DFT results

Within r2SCAN+U, Sr2U2O7 (Pm, monoclinic) is found to have a density of 7.26 g/cm³ and an energy above competing phases of 35 meV/atom.
CsNiO2 (Pna21, orthorhombic) was studied in r2SCAN+U, where its formation energy equals -1.16 eV/atom.
Bi5Al3Br12 (R32, rhombohedral) was studied in r2SCAN+D4, where its formation energy equals -0.88 eV/atom.
CdI2-type iron(II) iodide was studied in r2SCAN+rVV10, where its largest atomic moment equals 3.53 μB and its magnetisation equals 0.00 T. As measured, it has an ordered moment of 3.7 μB (for Fe).
Within DFT (r2SCAN), CsKRuO4 (P-3m1, trigonal) is found to have a lowest optical vibration at Γ of -44 cm⁻¹ and a highest vibration at Γ, without the longitudinal shift of 868 cm⁻¹.
Within DFT (r2SCAN), Ga3Se2S (P3m1, trigonal) is found to have a calculated band gap of 1.74 eV.
Within DFT (r2SCAN), Ba2Mn3As4 (Cmmm, orthorhombic) is found to have a formation energy of -0.98 eV/atom.
potassium hexachloromolybdate(IV) (K2MoCl6) (Fm-3m, cubic) was studied in DFT (PBE), where its largest atomic moment equals 1.33 μB, its magnetisation equals 0.09 T, its size of the spin polarisation at Fermi level equals 100 % and its lead of parallel spins over the best other order equals 32 meV per magnetic atom.
Within DFT (r2SCAN), NaCoSi2O6 (P43212, tetragonal) is found to have a formation energy of -2.37 eV/atom.
Within DFT (PBE), FeBe3 (P63/mmc, hexagonal) (spin polarisation off) is found to have a density of 4.14 g/cm³, a cohesive energy of 4.19 eV/atom and a states at Fermi level of 0.59 per eV per atom.
Rb2SrGe4 (R3m, rhombohedral) was studied in an optimally tuned hybrid with spin-orbit coupling, where its calculated band gap equals 1.67 eV.
VPdSi (Pnma, orthorhombic) was studied in DFT (r2SCAN), where its shear modulus equals 86 GPa and its Young's modulus equals 219 GPa.
Within DFT (r2SCAN), CaRhIn (Pnma, orthorhombic) is found to have a density of 6.54 g/cm³, a cohesive energy of 3.92 eV/atom and a states at Fermi level of 0.51 per eV per atom.
Within r2SCAN+U, Cs5Fe2(N3)F10 (C2/m, monoclinic) is found to have a density of 3.81 g/cm³ and an energy above competing phases of 135 meV/atom.
BaAgSb (P63/mmc, hexagonal) was studied in hybrid DFT (HSE06), where its volume equals 31.9 Å³/atom. Experimentally, it has a volume of 30.99 Å³/atom (diffraction).
Within DFT (r2SCAN), ZrTaB5 (C2/m, monoclinic) is found to have a formation energy of -0.73 eV/atom.